Calculated properties

rock-salt zinc oxide (Fm-3m, No. 225)
functional: HSE06@PBE
calculated band gap: 2.5 eV
experimental value: ZnO (phase not stated): band gap 3.4 eV (intrinsic, undoped)

RuSeTe (Pmn2_1, No. 31), (100) surface plane, 7.9 Å film
functional: HSE06
remark: doubtful: the step to a band edge, which was taken from another method's bands, may not hold here
ionization potential: 5.3 eV

LiGaC (F-43m, No. 216)
functional: PBEsol
remark: doubtful
V/N: 10 Å³ per atom

pyrite-type copper diselenide, (001) surface plane, 9.0 Å film
functional: PBE
remark: doubtful: it includes the strain energy of another functional's geometry
surface energy per unit area: 0.1 J/m^2

HfSnS4 (C2/m, No. 12)
functional: PBE+D3(BJ)
V/N: 22 Å³ per atom

Zn2CdS3 (Cmc2_1, No. 36)
functional: PET-OMat-S+D3(BJ) (machine-learned potential)
mixing energy relative to ZnS and CdS in the P63mc structure: 2.789 meV/atom

WMo (C2/m, No. 12), neutral tungsten on the molybdenum site (next to 4 Mo and 4 W), 24-atom cell, Mo-rich
functional: PET-OMat-S (machine-learned potential)
defect formation energy: 0.0 eV

Mg3Zn2O5 (C2/m), neutral Zn vacancy, 30-atom cell
functional: mBJ
total spin moment per cell: 2 μ_B
maximum local spin moment: 0.493 μ_B

GdAl2GaO6 (Cm, No. 8)
functional: PBEsol
effective mass of electrons: 0.37 m0

ZrSn3S3Se5 (Pm), neutral Zr interstitial, 24-atom cell
functional: LDA
calculated E_gap (HOMO-LUMO): 0.000 eV

α-CdSO4 (Pmn21), (100) surface, 13.0 Å film
functional: r2SCAN
surface energy per unit area: 0.5 J/m^2

TiTaSi4, (110) surface slab, about 8 Å thick (on the ordered crystal's own axes)
functional: PBEsol
lattice constant a: 4.759 Å
unit-cell edge length b: 8.577 Å
mean nearest-neighbour distance: 2.508 Å
vertical distance between the top and bottom atoms: 7.223 Å

NaYS2 (R-3m), (11-20) surface, 8.0 Å film
functional: r2SCAN
calculated minimum vertical band gap: 2.851 eV

ZnSiN2 (P3m1), (11-20) surface, 6.1 Å film
functional: HSEsol
calculated band gap: 2.6 eV

HfTi3Si4 (Pm, No. 6), hafnium-site tantalum, 1 in 4
functional: r2SCAN
N(E) within ~0.4 eV of EF: 0.343 states/eV per atom

Hg3Zn2Se2Te3 (R3m), (11-20) surface, 8.9 Å film
functional: r2SCAN+D3(BJ)-ATM
remark: doubtful: it includes the strain energy of another functional's geometry
surface energy per unit area: 0.2 J/m^2

NbW2CN2 (C2, No. 5), neutral tungsten vacancy, 24-atom cell, from the pure elements
functional: PET-OMat-S (machine-learned potential)
defect formation energy: 1.1 eV

NdMn2Si2 (I4/mmm)
functional: PBEsol
N(E) within ~0.4 eV of EF: 1.790 states/eV per atom
spin polarization near the Fermi level: 57.65 %
maximum local spin moment: 2.857 μ_B
experimental value: ordered moment 2.83 μB (for Nd, 1.6 K, neutron diffraction)

HfSSe (P2/m, No. 10), freestanding sheet, 3 layers
functional: HSE06@PBE
ionization potential: 6.3 eV

AuTl2 (I4/mcm), (101) surface, 6.7 Å film
functional: PBEsol
N(E) within ~0.2 eV of EF: 0.468 states/eV per atom

WMoSe2Te2 (P3m1), under +2.25% of biaxial strain in the (0001) plane
functional: PBE
calculated largest Eg near the Fermi energy: 0.664 eV
calculated E_gap (HOMO-LUMO): 0.664 eV

In2Ga5As7 (P1, No. 1), neutral arsenic vacancy (site 7 of 7), 28-atom cell, from the pure elements
functional: PET-OMat-S (machine-learned potential)
defect formation energy: 2.8 eV

ZrWC2, (11-20) surface slab, about 9 Å thick (on the ordered crystal's own axes), with Mo for the outermost W
functional: PBEsol
mean nearest-neighbour distance: 2.136 Å
vertical distance between the top and bottom atoms: 7.911 Å
distance from a substituent to the closest unsubstituted atom of the slab: 2.025 Å

Sc3InAlN5 (I4mm), (110) surface, 8.9 Å film
functional: PET-OMat-S (machine-learned potential)
surface energy per unit area: 0.9 J/m^2

RuGe2 (Fm-3m, No. 225), (111) surface plane, 16.9 Å film
functional: PBE
N(E) within ~0.2 eV of EF: 0.716 states/eV per atom

2H-WSSe (P6_3mc, No. 186), freestanding sheet, 2 layers
functional: PBE+D3(BJ)
cleavage energy: 0.6 J/m^2

ZrSnSe4, sheet
functional: PBEsol
lattice constant a: 3.735 Å
unit-cell edge length b: 6.649 Å
vertical distance between the top and bottom atoms: 3.191 Å

CuAu3Ag2Sn2 (Pn-3m)
functional: PBEsol
heat of formation: 0.0 eV per atom

W4Te3SSe4 (Pm, No. 6)
functional: r2SCAN
remark: doubtful: it includes the strain energy of another functional's geometry
mixing energy relative to WSSe and WTeSe in the Pm structure: -2.854 meV/atom

GaAlN2 (P4/mmm, No. 123), (110) surface plane, 18.6 Å film
functional: PBEsol
mean nearest-neighbour distance: 2.058 Å
geometric slab thickness excluding atomic radii: 16.73 Å
separation of the closest pair of atoms: 1.991 Å

Na2Ag2Sb4Se7S (Cm, No. 8)
functional: r2SCAN+D3(BJ)
remark: doubtful: it includes the strain energy of another functional's geometry
mixing energy relative to Ag4Sb4Se7S and Na4Sb4Se7S in the R3m structure: 7.112 meV/atom

4H-silicon carbide, (10-10) surface plane, 8.0 Å film, hydrogen-capped
functional: PBEsol
calculated band gap: 2.6 eV
experimental value: bulk SiC (4H, P63mc): band gap 3.26 eV (below 5 K)